- AgPt (Pmmn), 4 + 4 superlattice: GGA-PBE average DOS within approximately ±0.4 eV of the Fermi level 0.764 states/eV per atom
- PtNiSi2 (Pmn2_1, no. 31): GGA-PBE atomic volume 13.9 Å³/atom
- HgAl2S4 (I-4): MACE-MPA-0 (machine-learned potential) atomic volume 23.4 Å³/atom; vs experiment: volume = 22.07 Å³/atom (diffraction)
- ZrTaCN (R3m, no. 160): PET-OMat-S (machine-learned potential) ΔH_f -1.16 eV per atom
- AlAg (P4/nmm, no. 129): PET-OMAD-S (machine-learned potential) atomic volume 16.3 Å³/atom; vs experiment: AlAg (R-3m): volume = 17.18 Å³/atom (diffraction)
- ordered Si0.5Ge0.5 (Pmma, no. 51), superlattice with 2/2 periodicity: r2SCAN meta-GGA ρ_calc 3.920 g cm⁻³, average nearest-neighbor distance 2.385 angstrom, lattice parameter a 3.922 angstrom, cell parameter along the b axis 3.927 angstrom, cell parameter along the c axis 5.541 angstrom, average distance from Ge to its 4 nearest neighbors 2.420 angstrom
- CoNiSi2Ge2 (P4mm), 1 + 1 superlattice: GGA-PBE atomic volume 14.2 Å³/atom
- RuPtNi2Si4 (Pm, no. 6): GGA-PBE average DOS within approximately ±0.4 eV of the Fermi level 0.317 states/eV per atom